Computed values

EAM (force field) predicts that TiTa intermetallic (Cmmm, #65) ((010) plane strained biaxially by -1%) has a V/N of 17.6 Å³ per atom.
MACE-MPA-0 (machine-learned potential) gives SnGeSi4N8 (Pm, #6) ((001) plane strained biaxially by +0.5%) a V/N of 12.0 Å³ per atom.
MEAM (force field) predicts that CoFe intermetallic (Pmm2, #25) ((001) plane strained biaxially by -3%) has a V/N of 11.0 Å³ per atom. When unstrained CoFe (Pm-3m) is measured, the volume is 11.66 Å³/atom (diffraction).
CHGNet 0.3.0+D3(BJ) (machine-learned potential) predicts that the scandium aluminum nitride ScAlN2 (R-3m, #166) ((0001) plane strained biaxially by +2%) has a V/N of 9.9 Å³ per atom.
PET-OMat-S (machine-learned potential) predicts that Sn2Sb2Se5 (Cm) (+1.6% biaxial strain in the (001) plane) has a V/N of 30.0 Å³ per atom.
LDA gives NiAl3 intermetallic (R-3m, #166) ((0001) plane strained biaxially by +1.5%) a V/N of 13.9 Å³ per atom.
PET-MAD-S 1.6 (machine-learned potential) gives cubic ScN ((001) plane strained biaxially by -2.25%) a V/N of 10.8 Å³ per atom. When unstrained ScN (Fm-3m) is measured, the volume is 10.94 Å³/atom (diffraction).
SevenNet-l3i5+D3(BJ) (machine-learned potential) predicts that YScAlN3 (Imm2) has a V/N of 11.5 Å³ per atom.
MACE-MPA-0 (machine-learned potential) gives PtFe5 intermetallic (P-3m1, #164) a V/N of 12.8 Å³ per atom.
PW91 gives CsCl-type NiAl a V/N of 12.1 Å³ per atom. Experimentally, it has a volume of 11.96 Å³/atom (diffraction).
optB88-vdW gives Cu3Au-type NbIr3 a V/N of 15.3 Å³ per atom. As measured, NbIr3 (Pm-3m) has a volume of 14.75 Å³/atom (diffraction).
PBEsol predicts that Fe5Co4Pd intermetallic (P4/mmm, #123) ((001) plane strained biaxially by +1%) has a V/N of 11.5 Å³ per atom.